Calculated properties

With DFT-HSE06, we obtain for HgCuAgSiS4 (space group Pc, no. 7) a calculated direct gap Eg^dir of 1.64 eV. With r²SCAN+U, we obtain for FeVP2O8F2 (space group P-1, no. 2) a calculated direct gap Eg^dir of 1.52 eV. Calculations on MgSnP2 (space group I-42d) with HSEsol yield a calculated direct gap Eg^dir of 2.15 eV, a calculated E_gap with SO coupling of 2.14 eV, a density ρ of 3.48 g/cm3 and an E_hull (compound itself excluded from the hull) of 14 meV per atom. Calculations on Y2O2Se (space group I4/mmm, no. 139) with DFT-HSE06 yield a calculated direct gap Eg^dir of 3.49 eV. Calculations on NbFeO4 (space group C2/m, no. 12) with DFT-HSE06 yield a calculated direct gap Eg^dir of 3.83 eV. In experiments on NbFeO4 (alloy, Pbcn), the band gap is 2.08 eV (photoelectrochemical spectral response). With DFT-HSE06, we obtain for MgMoN2 (space group P63/mmc) a calculated direct gap Eg^dir of 2.38 eV and a calculated E_gap with SO coupling of 1.24 eV. Calculations on Ag2GeS3 (space group Cmc2_1, no. 36) with DFT-HSE06 yield a calculated direct gap Eg^dir of 1.80 eV. Experimentally, it has a smallest direct gap of 2.13 eV (powder, UV-vis diffuse reflectance). With DFT-HSE06, we obtain for Bi2GeO5 (space group Cmc2_1, no. 36) a calculated direct gap Eg^dir of 3.84 eV. When Bi2GeO5 (orthorhombic, Cmc21) is measured, the optical gap is 3.35 eV (powder, nanostructure, from absorption edge near 370 nm, nanosheet microflowers, UV-vis diffuse reflectance). Calculations on NdLiO2 (space group P2_1/c, no. 14) with DFT-HSE06 (remark: 4f levels left out) yield a calculated direct gap Eg^dir of 5.37 eV and a calculated E_gap with SO coupling of 5.03 eV. Calculations on NdRbTe4 (space group P4/nbm, no. 125) with DFT-HSE06 (remark: 4f levels left out) yield a calculated direct gap Eg^dir of 1.61 eV. Calculations on MgSb2Te4 (space group R-3m, no. 166) with DFT-HSE06 yield a calculated direct gap Eg^dir of 1.06 eV, a density ρ of 5.72 g/cm3 and an E_hull (compound itself excluded from the hull) of 23 meV per atom. With DFT-HSE06, we obtain for Zn2CaO3 (space group Cmc2_1, no. 36) a calculated direct gap Eg^dir of 3.46 eV. Calculations on Sn2BaP2 (space group R-3m, no. 166) with DFT-HSE06 yield a calculated direct gap Eg^dir of 0.18 eV. With DFT-HSE06, we obtain for AgZn2InS4 (space group I-4) a calculated direct gap Eg^dir of 2.10 eV and a calculated E_gap with SO coupling of 2.09 eV. Experiment gives Ag0.5In0.5ZnS2 (alloy) an optical gap of 1.95 eV (solid solution of ZnS and AgInS2). With DFT-HSE06, we obtain for Nb2Sr6O11 (space group P1, no. 1) a calculated direct gap Eg^dir of 5.19 eV, a density ρ of 5.05 g/cm3 and an E_hull (compound itself excluded from the hull) of 0 meV per atom. With DFT-HSE06, we obtain for stannite Cu2CdSiTe4 (space group I-42m) a calculated direct gap Eg^dir of 1.32 eV. With DFT-HSE06, we obtain for RuHgO4 (space group P2/c, no. 13) a calculated direct gap Eg^dir of 1.28 eV. Calculations on Sr2ScNbO6 (space group P21/c) with DFT-HSE06 yield a calculated direct gap Eg^dir of 4.61 eV and a calculated E_gap with SO coupling of 4.57 eV. Calculations on AlAsO3 (space group Pnma, no. 62) with DFT-HSE06 yield a calculated direct gap Eg^dir of 4.94 eV. Calculations on IrFeO4 (space group Cmmm, no. 65) with DFT-HSE06 yield a calculated direct gap Eg^dir of 1.33 eV. With DFT-HSE06, we obtain for GaCdSbTe (space group R3m, no. 160) a calculated direct gap Eg^dir of 0.59 eV, a calculated E_gap with SO coupling of 0.32 eV, a density ρ of 5.61 g/cm3 and an E_hull (compound itself excluded from the hull) of 45 meV per atom. With DFT-HSE06, we obtain for ZnMg2N2 (space group I4/mmm, no. 139) a calculated direct gap Eg^dir of 1.46 eV, a density ρ of 3.96 g/cm3 and an E_hull (compound itself excluded from the hull) of 93 meV per atom. With r²SCAN+rVV10, we obtain for Cs3Ag3As2 (space group R-3m) a calculated direct gap Eg^dir of 1.77 eV. With DFT-HSE06, we obtain for cristobalite-like GeSe2 (space group I-42d, no. 122) a calculated direct gap Eg^dir of 2.71 eV. In experiments on GeSe2 (P21/c), the band gap is 2.74 eV (at an unstated temperature). Calculations on YSrF5 (space group C2/c, no. 15) with DFT-HSE06 yield a calculated direct gap Eg^dir of 9.53 eV. Calculations on HfMgO3 (space group R3c, no. 161) with DFT-HSE06 yield a calculated direct gap Eg^dir of 6.93 eV, a calculated E_gap with SO coupling of 6.89 eV, a density ρ of 7.32 g/cm3 and an E_hull (compound itself excluded from the hull) of 29 meV per atom. Calculations on defect chalcopyrite Ga2HgTe4 with r²SCANh yield a calculated direct gap Eg^dir of 1.58 eV, a calculated E_gap with SO coupling of 1.30 eV, a density ρ of 6.20 g/cm3 and an E_hull (compound itself excluded from the hull) of -21 meV per atom. Experiment gives it a density of 6.42 g/cm³ (tetragonal defect chalcopyrite type, directly measured density). Calculations on Hg2AgBSe4 (space group I-4, no. 82) with DFT-HSE06 yield a calculated direct gap Eg^dir of 0.65 eV, a calculated E_gap with SO coupling of 0.55 eV, a density ρ of 7.20 g/cm3 and an E_hull (compound itself excluded from the hull) of 44 meV per atom. With DFT-HSE06, we obtain for Bi2AsS2 (space group C2/m, no. 12) a calculated direct gap Eg^dir of 0.68 eV. Calculations on Ag3SmTe3 (space group R-3, no. 148) with DFT-HSE06 (remark: 4f levels left out) yield a calculated direct gap Eg^dir of 1.77 eV and a calculated E_gap with SO coupling of 1.45 eV. With DFT-HSE06, we obtain for HfTe4 (space group P21/m) a calculated direct gap Eg^dir of 0.76 eV, a calculated E_gap with SO coupling of 0.49 eV, a density ρ of 6.17 g/cm3 and an E_hull (compound itself excluded from the hull) of 15 meV per atom. Calculations on Sr3AlO4F (space group I4/mcm) with DFT-HSE06 yield a calculated direct gap Eg^dir of 6.30 eV, a calculated E_gap with SO coupling of 5.91 eV, a density ρ of 4.86 g/cm3 and an E_hull (compound itself excluded from the hull) of 2 meV per atom.